Calculated properties

HISS run on palmierite-type Ba3Nb2O8 finished: calculated minimum direct energy gap = 6.987 eV
HSE06 run on magnesium indium sulfide in P-42m, No. 111 finished: calculated minimum direct energy gap = 2.780 eV
MS2 run on At6 F3 La1 Sc2 in Cm, No. 8 finished: calculated minimum direct energy gap = 1.572 eV
HSE06 run on Al1 B1 N1 P1 in Pmc2_1, No. 26, ε_biax = +1.5% in the (100) plane finished: calculated minimum direct energy gap = 1.935 eV
GW (G₀W₀@r²SCAN) run on Mo3 Te8 W1 in Imm2, No. 44, +3% biaxial strain parallel to (010), zero out-of-plane strain finished: calculated minimum direct energy gap = 1.078 eV
DD-RSH-CAM run on Ca4 S1 Se3 in Cmmm, No. 65, ε_biax = -3.6% in the (001) plane finished: calculated minimum direct energy gap = 3.324 eV
GW (G₀W₀@r²SCAN) run on Ba1 N2 Si1 in I-42d, No. 122, ε_biax = +2.4% in the (110) plane finished: calculated minimum direct energy gap = 3.751 eV [experimental value: unstrained Ba1 N2 Si1 (Cmce): optical gap 4.1 eV (roughly, at an unstated temperature)]
HSE06 run on indium niobate in Pnc2, No. 30, ε_biax = +1.2% in the (001) plane finished: calculated minimum direct energy gap = 4.809 eV
r2SCAN run on B3 aluminum antimonide, ε_biax = +1.6% in the (110) plane finished: calculated minimum direct energy gap = 1.663 eV [experimental value: unstrained AlSb (F-43m): smallest direct gap 2.21 eV (298 K)]
RS-DDH run on CdHgS2 in I-42d, +1.5% biaxial strain in the (100) plane, other dimensions held finished: calculated minimum direct energy gap = 1.053 eV
AM05 run on barium disulfide in Immm, No. 71, ε_biax = +3.6% in the (010) plane finished: calculated minimum direct energy gap = 1.240 eV
OFR2 run on In2GaAl2As5 in I-4m2 finished: calculated minimum direct energy gap = 0.769 eV
TM run on As4 Ge2 Mg1 Zn1 in I-4, No. 82, lattice fixed to that of MgZnSi2As4 finished: calculated minimum direct energy gap = 0.860 eV
HSE06 run on Li1 Rh1 S2 in R-3m, No. 166 finished: calculated minimum direct energy gap = 2.286 eV
DD-RSH-CAM run on α-tin(II) sulfide in Pnma, No. 62 (remark: doubtful: the result may owe much to the strain of another method's geometry) finished: calculated minimum direct energy gap = 1.595 eV [experimental value: smallest direct gap 1.39 eV (alpha-SnS, orthorhombic Pnma, single crystal, 27 K, spectroscopic ellipsometry)]
PBEsol run on zinc orthostannate in I-42m, No. 121 finished: calculated minimum direct energy gap = 1.055 eV
HSE06 run on C2 Li1 O2 in C2/m, No. 12 finished: calculated minimum direct energy gap = 4.105 eV
BLYP run on Mg1 P2 Sn1 in I-42d, No. 122, under uniaxial strain of +2.4% in the [110] direction finished: calculated minimum direct energy gap = 1.199 eV
PBEsol0 run on α-V2O5 in Pmmn, +1.5% biaxial strain in the (100) plane finished: calculated minimum direct energy gap = 4.539 eV [experimental value: unstrained V2O5 (Pmmn): smallest direct gap 2.3 eV (powder, diffuse reflectance)]
GW (G₀W₀@HSE06) run on CrVO4-type aluminium phosphate finished: calculated minimum direct energy gap = 8.960 eV
WC run on zinc-blende BeS in F-43m, +1% biaxial strain in the (110) plane finished: calculated minimum direct energy gap = 5.320 eV
HSE06 run on Al2 In1 N5 Sc2 in R-3m, No. 166, pressurized to 12 GPa finished: calculated minimum direct energy gap = 2.842 eV
GW (G₀W₀@PBEsol) run on lithium orthoniobate in I4/mmm, No. 139, pressurized to 4.5 GPa finished: calculated minimum direct energy gap = 2.850 eV
PBE0-1/3 run on Cs1 In2 Rb3 Te4 Tl2 in Pm, No. 6 finished: calculated minimum direct energy gap = 2.733 eV
HSE06 run on Ga2 Na2 O1 Se3 in C2, No. 5, under uniaxial strain of +0.5% in the [010] direction finished: calculated minimum direct energy gap = 3.006 eV
mBEEF run on Ca2 I1 N1 in P6_3/mmc, No. 194, +3% biaxial strain parallel to (10-10), zero out-of-plane strain finished: calculated minimum direct energy gap = 2.800 eV
HSE06 run on Ag1 Al1 In4 Se8 in P-42m, No. 111 finished: calculated minimum direct energy gap = 1.502 eV
HSE06 run on Ga1 In5 P6 in C222, No. 21 finished: calculated minimum direct energy gap = 1.545 eV
HSE06 run on Cd1 Hg2 S1 Te2 in Cm, No. 8 finished: calculated minimum direct energy gap = 0.356 eV, hole conductivity effective mass (directional harmonic mean) = 0.091 m0
r2SCAN run on Sc2TlO4F in C2/m finished: calculated minimum direct energy gap = 2.359 eV
rMGGAC run on Cu1 N2 P1 in I-42d, No. 122 finished: calculated minimum direct energy gap = 2.121 eV
GLLB-SC run on Al2 As2 Ga1 P1 in P3m1, No. 156 finished: calculated minimum direct energy gap = 2.379 eV